We ran PET-OMAD, harmonic, on a structure that the potential relaxed and DFT didn't on tetragonal Na3PS4 in P-421c (remark: without LO-TO splitting) and found that its highest-frequency Γ mode without LO–TO splitting is 544 cm⁻¹. Experiment gives it a highest zone-centre phonon of 570 cm⁻¹ (powder, 100 K, Raman).